Computed values

* CaTiO3 [Imma], on the lattice of CaSnO3: r2SCAN50+SOC calculated band gap 6.75 eV; vs measured: unstrained CaTiO3 (orthorhombic perovskite, Pnma): band gap 3.5 eV
* InGaS3 [Cmc21], -1% uniaxial strain along [100]: HSE06+D3(BJ) calculated band gap 2.90 eV; vs measured: unstrained InGaS3 (P61): band gap 2.73 eV (imaging spectroscopic ellipsometry)